DFT results

formula	symmetry	system	method	remark	result	observed
AsLiSSe	Cm	biaxially strained by -0.5% in the (100) plane	MN12-SX	-	theoretical smallest direct gap 1.006 eV; median energy of the optical transitions 1.651 eV	-
FeRuSnZr	F4̄3m	constrained to the ZrRuFeGe lattice	PBEsol	-	density of states within about 0.2 eV of the Fermi level 0.131 states/eV per atom; shear modulus (Hill average) 137.9 GPa; Young's modulus (Hill average) 359.4 GPa; elastic constant C11 478.6 GPa; elastic constant C12 217.4 GPa; elastic constant C44 143.0 GPa	-
Hf₃Rh₄V	I4/mmm	-	HSE06	doubtful: it includes the strain energy of another functional's geometry	formation energy -0.94 eV per atom	-
MoSi2-type Ti2Pd	I4/mmm	-	PBEsol+DMFT	-	largest lasting moment of a d shell in the paramagnet 0.114 μB; largest instantaneous moment of a d shell 1.664 μB; mass enhancement of the quasiparticles 1.176	-
ScCo2	Fd-3m	-	HISS	-	theoretical band gap 0.00 eV	band gap = 0 eV (MgCu2 type, a metal, no gap)
Nb3CrAl2Si2	P3m1	-	r2SCAN	-	lowest optical phonon at the zone centre (negative if imaginary) 105.0 cm⁻¹	-
CuLa₃S₇Sn	P6₃	-	PBEsol	-	bulk modulus 63 GPa	-
CSe2	P42/mnm	-	PBEsol+D3(BJ)+SOC	-	theoretical smallest direct gap 2.322 eV	-
Co₂CuZr₂	C2/c	-	EAM (force field)	doubtful: it relaxed to a cell whose proportions differ from the given one's by over 8%	volume 15.0 Å³ per atom	-
BF₂	P2₁/c	-	r²SCAN+rVV10	doubtful: two programs disagree under rev-vdW-DF2	volume 12.0 Å³ per atom	volume = 14.07 Å³/atom (diffraction)
CInOY	R3̄m	-	PBEsol	-	mean electron effective mass 0.23 electron masses	-
CuMo₃V₄	P4/mmm	-	PBEsol	-	reflectance at 589 nm 61.09 %; refractive index at 589 nm 3.624; extinction coefficient at 589 nm 3.985; refractive index at 193 nm 0.785; extinction coefficient at 193 nm 2.679	-